According to r²SCAN, Fe3Ir in P2/m has an unscreened Drude plasma energy of 5.47 eV, a lowest unscreened intraband plasma energy over electric-field directions of 5.10 eV, a lowest-energy plasmon of 14.63 eV, a plasmonic quality factor −ε1/ε2 at 633 nm of 0.28, a fraction of incident sunlight absorbed by an opaque specimen of 36 % and a T_lum (film thickness 10 nm) of 23 %. At the r²SCAN level, orthorhombic Ti4Ru3Ir in Pmmm, orthorhombic shows an unscreened Drude plasma energy of 4.16 eV, a lowest unscreened intraband plasma energy over electric-field directions of 3.58 eV, a lowest-energy plasmon of 11.12 eV, a fraction of incident sunlight absorbed by an opaque specimen of 44 %, a T_lum (film thickness 10 nm) of 12 % and a hyperbolic bandwidth of 0.00 eV. At the r²SCAN level, tetragonal PdCuAl2 in P4/mmm, tetragonal shows an unscreened Drude plasma energy of 7.40 eV, a lowest-energy plasmon of 17.31 eV, a fraction of incident sunlight absorbed by an opaque specimen of 34 %, a T_lum (film thickness 10 nm) of 22 %, a hyperbolic bandwidth of 0.00 eV and an average interband dielectric loss factor ε″ over the 800–2500 nm band of 11. At the r²SCAN level, La3Rh2In4 in P-6 shows an unscreened Drude plasma energy of 2.78 eV, a lowest unscreened intraband plasma energy over electric-field directions of 2.16 eV, a lowest-energy plasmon of 12.22 eV, a fraction of incident sunlight absorbed by an opaque specimen of 45 %, a T_lum (film thickness 10 nm) of 22 % and a hyperbolic bandwidth of 0.00 eV. According to r²SCAN, monoclinic Sc2Ni2Zn in C2/c, monoclinic has an unscreened Drude plasma energy of 3.24 eV, a lowest unscreened intraband plasma energy over electric-field directions of 2.61 eV, a lowest-energy plasmon of 13.48 eV, a plasmonic quality factor −ε1/ε2 at 633 nm of 0.14, a fraction of incident sunlight absorbed by an opaque specimen of 39 % and a T_lum (film thickness 10 nm) of 25 %. According to r²SCAN, orthorhombic La2IrPd in Amm2, orthorhombic has an unscreened Drude plasma energy of 4.45 eV, a lowest unscreened intraband plasma energy over electric-field directions of 3.97 eV, a lowest-energy plasmon of 10.77 eV, a fraction of incident sunlight absorbed by an opaque specimen of 45 %, a T_lum (film thickness 10 nm) of 20 % and a hyperbolic bandwidth of 0.00 eV. According to r²SCAN+rVV10, hexagonal Ni2SbSe2 in P63/mmc, hexagonal has an unscreened Drude plasma energy of 3.26 eV, a lowest unscreened intraband plasma energy over electric-field directions of 2.34 eV, a lowest-energy plasmon of 7.43 eV, a fraction of incident sunlight absorbed by an opaque specimen of 46 %, a T_lum (film thickness 10 nm) of 24 % and a hyperbolic bandwidth of 0.00 eV. At the r²SCAN level, tetragonal LaAu4Zn2 in I4/mmm, tetragonal shows an unscreened Drude plasma energy of 5.27 eV, a lowest unscreened intraband plasma energy over electric-field directions of 5.09 eV, a lowest-energy plasmon of 11.54 eV, a plasmonic quality factor −ε1/ε2 at 633 nm of 0.34, a fraction of incident sunlight absorbed by an opaque specimen of 37 % and a T_lum (film thickness 10 nm) of 23 %. According to r²SCAN, trigonal SrLa2Ru in P-3m1, trigonal has an unscreened Drude plasma energy of 2.42 eV, a lowest unscreened intraband plasma energy over electric-field directions of 2.28 eV, a lowest-energy plasmon of 9.67 eV, a plasmonic quality factor −ε1/ε2 at 633 nm of 0.00, a fraction of incident sunlight absorbed by an opaque specimen of 47 % and a T_lum (film thickness 10 nm) of 28 %. At the r²SCAN level, tetragonal BaSr2CaCu in P4/mmm, tetragonal shows an unscreened Drude plasma energy of 2.59 eV, a lowest unscreened intraband plasma energy over electric-field directions of 2.49 eV, a lowest-energy plasmon of 4.26 eV, a width of the transparency window above the plasmon of 0.00 eV, a plasmonic quality factor −ε1/ε2 at 633 nm of 0.71 and a fraction of incident sunlight absorbed by an opaque specimen of 38 %. At the r²SCAN level, orthorhombic W2BeB in Amm2, orthorhombic shows an unscreened Drude plasma energy of 6.06 eV, a lowest unscreened intraband plasma energy over electric-field directions of 5.34 eV, a plasmonic quality factor −ε1/ε2 at 633 nm of 0.05, a fraction of incident sunlight absorbed by an opaque specimen of 40 %, a T_lum (film thickness 10 nm) of 28 % and a hyperbolic bandwidth of 0.00 eV. According to r²SCAN, TlNi2Se2 in I4/mmm has an unscreened Drude plasma energy of 2.66 eV, a lowest unscreened intraband plasma energy over electric-field directions of 1.89 eV, a lowest-energy plasmon of 8.48 eV, a fraction of incident sunlight absorbed by an opaque specimen of 58 %, a T_lum (film thickness 10 nm) of 41 % and a hyperbolic bandwidth of 0.00 eV. When it is measured, the plasma energy is 4.51 eV (single crystal, in the basal plane, 300 K, reflectance).